HSE06+D3 run on WMoSe₂Te₂ [Cm, monoclinic], nanosheet, 2-layer slab finished: calculated energy gap = 1.54 eV
PBEsol run on Ta₁₀W [C2/m, monoclinic], (100) facet, film 17.5 angstroms in thickness finished: calculated energy gap = 0.00 eV
r2SCAN run on VMoRu [P4/nmm, tetragonal], (100) facet, film 4.5 angstroms in thickness (remark: doubtful) finished: calculated energy gap = 0.00 eV
r2SCAN-L run on TiS2 [C2/m], sheet, 1 layer finished: calculated energy gap = 0.27 eV [experiment: TiS2 (P-3m1): band gap = 1.0 eV (film, 1 layer, ARPES)]
HSE06 run on Cu₃AuIn₅Sn₃ [Cm, monoclinic] finished: calculated energy gap = 0.00 eV
HSE06 run on Ag₂B₂SSe₃ [C2, monoclinic], (100) facet, film 13.5 angstroms in thickness finished: calculated energy gap = 2.67 eV
MS2 run on RbCuF3 [I4/mcm] finished: calculated energy gap = 0.00 eV
HSE06 run on Ga4Se3Te3 [Cm], (010) surface, 4.0 Å film finished: calculated energy gap = 2.34 eV
HSE12s run on Rh5Zn [P4/mmm], (101) surface, 7.8 Å film finished: calculated energy gap = 0.00 eV
PBEsol run on cobalt metal (Co) [R-3m, rhombohedral], (0001) facet, film 14.7 angstroms in thickness finished: calculated energy gap = 0.00 eV [experiment: bulk Co (P63/mmc): band gap = 0 eV (a metal, no gap)]
r2SCAN run on Ca₆NiSb₂ [P-62m, hexagonal], (10-10) facet, film 7.1 angstroms in thickness finished: calculated energy gap = 0.00 eV
PBEsol run on Nb₂WCrC₂ [P4mm, tetragonal], (110) facet, film 6.7 angstroms in thickness finished: calculated energy gap = 0.00 eV
PBEsol run on ScZr₅Zn₄ [P4/mmm, tetragonal], (110) facet, film 6.9 angstroms in thickness finished: calculated energy gap = 0.00 eV
HSE06 run on MgZn₂S₃ [Cmc2₁, orthorhombic] finished: calculated energy gap = 3.79 eV
HISS run on BaCeN2 [P63/mmc], (11-20) surface, 3.6 Å film finished: calculated energy gap = 1.42 eV
LDA run on Mg₂ZrAgAuGa₂ [P2/m, monoclinic] finished: calculated energy gap = 0.00 eV